First-principles data

Compound, Symmetry, System, Functional, Remark, Result, experiment
monoclinic palladium tantalum telluride (PdTa₂Te₆), C2/m, "two-dimensional (2D) nanosheet, 2-layer slab", r2SCAN+rVV10, -, mean distance to the closest neighbouring atom 2.715 Å; thickness t measured between outermost atomic centres 10.96 Å; mean interlayer d-spacing 6.780 Å, -
lacunar spinel GaV₄S₈, F4̄3m, -, PET-OMat-S (machine-learned potential), -, V/N 17.7 Å³ per atom, volume = 17.34 Å³/atom (diffraction)
monoclinic zirconium titanium nickel silicide (Zr₃Ti₄NiSi₈), Pm, "V_Zr⁰ (site 2 of 3), simulation box of 32 atoms", optB88-vdW, -, DOS within ~0.4 eV of E_F 0.526 states/eV per atom, -
tetragonal Zr-Pd-Au compound ZrPd₂Au, I4/mmm, -, r²SCAN, -, a 4.058 Å; cell length c 8.119 Å, -
trigonal TiHfSSe₃, P3m1, "I_Se (site 6 of 6), 1 out of 18", r2SCAN+D3(BJ), -, DOS within ~0.4 eV of E_F 0.341 states/eV per atom, -
orthorhombic Mg-La compound MgLa₂, Cmcm, "(100) facet, 5.7-Å-thick slab", r²SCAN, -, surface energy per unit area 0.82 J m⁻², -
Ag8Ge, I4/mmm, "(100) surface, 8.6 Å film", r²SCAN, -, mean distance to the closest neighbouring atom 2.800 Å; film thickness (nucleus to nucleus) 7.076 Å; minimum distance between any two atoms 2.730 Å, -
trigonal barium osmium iron oxide (BaOsFeO₆), P312, "(112̄0) facet, 10.2-Å-thick slab", r²SCAN, -, theoretical band gap E_g 0.34 eV, -
rhombohedral niobium titanium carbide (Nb₃Ti₅C₈), R3m, "B_C (site 2 of 8), 12.5% B doping", r²SCAN, -, a 3.117 Å; cell length c 61.10 Å; mean distance between the dopant and its 6 nearest neighbours 2.253 Å; relative variation of the volume per atom 1.280 %, -
rhombohedral strontium calcium yttrium sulfide (SrCaY₄S₈), R3m, "V_Y⁰ (4-fold site), simulation box of 28 atoms", r²SCAN, "doubtful: the cells may differ in a second way, such as a distortion that only some of them made, so their differences needn't come from the stated change", total magnetic moment per cell 1 μB; largest atomic spin magnetic moment 0.469 μB, -
monoclinic rubidium thorium lead sulfide (Rb₂ThPbS₄), P2/m, "V_S⁰ (next to 2 Pb, 3 Rb and 1 Th), relative to the pure elements, supercell of 32 atoms", r²SCAN, -, E_f 3.94 eV, -
tetragonal Mg-Pt-In compound MgPtIn, I4mm, "(100) facet, 8.7-Å-thick slab", HSE, -, WF 3.85 eV, -
corundum-type divanadium trioxide, R3̄c, -, BEEF-vdW, -, net spin moment 0.80 μB/atom, -
tetragonal strontium magnesium silicide (Sr₂Mg₅Si₃), P4mm, "V_Si⁰ (site 2 of 3), relative to the pure elements, supercell of 30 atoms", TM, doubtful: it includes the strain energy of another functional's geometry, E_f 1.48 eV, -
CaPtPdGa2, P4/nmm, "(100) surface, 4.1 Å film", GGA-PBEsol, -, theoretical band gap E_g 0.00 eV, -
Al13Ge2P10Sb5, P1, middle pair, HSE, -, theoretical width of the largest electronic gap close to E_F 0.686 eV; theoretical energy of the lowest unoccupied state relative to the highest occupied state 0.374 eV, -